Computed values

At the LDA level, a two-dimensional crystal of SnPtS$_{4}$ [P2/m, monoclinic] (2 layers) shows an ionization potential of 6.27 eV.

According to PBEsol, ScGaAl$_{6}$N$_{8}$ [F-43m, cubic] has a density of 3.651 g/cm³, a mean distance to the nearest neighbour of 1.912 Å, a lattice constant a of 8.909 Å, a mean distance from Ga to its 4 nearest neighbours of 1.971 Å and a mean distance from Sc to its 4 nearest neighbours of 2.029 Å.

In experiments on SiO2 (amorphous), the ionisation energy is 9.4 eV. According to RPBE, the (0001) surface of alpha-quartz SiO2 [P3221] (5.4 Å film) has an ionization potential of 7.90 eV.

According to r2SCAN, a two-dimensional crystal of CdCl$_{2}$ [R-3m, rhombohedral] (3 layers) has an ionization potential of 8.34 eV.

According to PBE, Cs2H2SeSO8 [Pc, #7] has a mean electron mass of 0.91 electron masses.

According to r²SCAN+D4, a two-dimensional crystal of InSb$_{3}$Se$_{3}$Te$_{3}$ [Cm, monoclinic] (1 layer) (remark: doubtful) has an electron affinity of 4.83 eV.

According to PBE0@PBE, Hf$_{2}$GeN$_{4}$ [Imma, orthorhombic] has a calculated band gap of 2.69 eV.

At the PBE level, a neutral sulfur vacancy defect (v$_{\mathrm{S}}$) (3-fold site) in a sheet of Sb$_{4}$S$_{3}$Te$_{3}$ (20-atom cell) shows a calculated widest gap near the Fermi level of 0.349 eV and a calculated gap between filled and empty levels of 0.349 eV.

According to r2SCAN, Cs$_{3}$Rb$_{2}$Ca$_{2}$As$_{3}$ [Imm2, orthorhombic] has a mean electron mass of 0.24 electron masses.

At the PBE level, the CoB(100) surface [Pnma, orthorhombic] (7.6 Å film) (remark: doubtful: it includes the strain energy of another functional's geometry) shows a surface energy of 3.04 J/m².

According to HSE06@PBE, the SnSiO$_{4}$(100) surface [P-42$_{1}$m, tetragonal] (6.7 Å film) has an electron affinity of 5.39 eV.

At the PBEsol level, La$_{3}$AgGeS$_{7}$ [P6$_{3}$, hexagonal] shows a volume of 22.3 Å³ per atom.

According to PBEsol, zinc replacing aluminum (Zn$_{\mathrm{Al}}$) (site 1 of 2) in TiNbRu$_{4}$Al$_{2}$ [P4/mmm, tetragonal] (1 in 8) has a density of states within about 0.4 eV of the Fermi level of 0.667 states/eV per atom.

According to HSE06@PBE, a (100)-oriented slab of Mg$_{3}$H$_{2}$Cl$_{4}$ (about 7 Å thick (on the ordered crystal's own axes), with Br for the outermost Cl) has an ionization potential of 8.09 eV.

At the PET-MAD-S 1.6 (machine-learned potential) level, Al$_{4}$P$_{2}$SbAs [Pm, monoclinic] shows a volume of 23.2 Å³ per atom.

According to PBEsol, TaWTi$_{6}$C$_{8}$ [P2/m, monoclinic] has a density of states within about 0.4 eV of the Fermi level of 0.263 states/eV per atom and an energy of mixing from WTi3C4 and TaTi3C4 in the R-3m structure of 0.324 meV/atom.

At the RPBE level, a neutral iron vacancy defect (v$_{\mathrm{Fe}}$) in Fe$_{3}$AlH [Pm-3m, cubic] (40-atom cell) shows a density of states within about 0.4 eV of the Fermi level of 0.689 states/eV per atom, a spin polarisation near the Fermi level of -66.15 %, a net spin moment of the cell of 46.58 μB and a largest spin moment on one atom of 2.103 μB.

According to LDA, a neutral silicon vacancy defect (v$_{\mathrm{Si}}$) in hafnon (HfSiO$_{4}$) (36-atom cell, from the pure elements) (remark: doubtful: it includes the strain energy of another functional's geometry) has a defect formation energy of 15.63 eV.

According to HSEsol, niobium replacing zirconium (Nb$_{\mathrm{Zr}}$) (site 2 of 2) in HfZr$_{3}$O$_{8}$ [Pmm2, orthorhombic] (1 in 6) has a calculated widest gap near the Fermi level of 3.365 eV, a calculated gap between filled and empty levels of 1.534 eV, a net spin moment of the cell of 1 μB and a largest spin moment on one atom of 0.770 μB.

When BaMn2P2 (I4/mmm) is measured, the volume is 21.29 Å³/atom (diffraction). According to PBE, BaMn$_{2}$P$_{2}$ [I4/mmm, tetragonal] has a volume of 18.5 Å³ per atom.

According to LDA, the (11-20) surface of Zn2SeTe [P3m1] (6.2 Å film) has an ionization potential of 5.84 eV.

In experiments on Gd2O3 (Ia-3), the electron affinity is 2.5 eV. According to PBE, the (0001) surface of hexagonal Gd2O3 [P-3m1] (6.0 Å film) has an electron affinity of 2.98 eV.

At the r2SCAN level, the HfZr$_{2}$Ti$_{3}$N$_{6}$(100) surface [C2/m, monoclinic] (9.3 Å film) shows a work function of 2.60 eV.

At the MACE-MPA-0+D3(BJ) (machine-learned potential) level, ZnSnO$_{3}$ [C2/m, monoclinic] (remark: without LO-TO splitting) shows a top optical phonon of 646 cm⁻¹.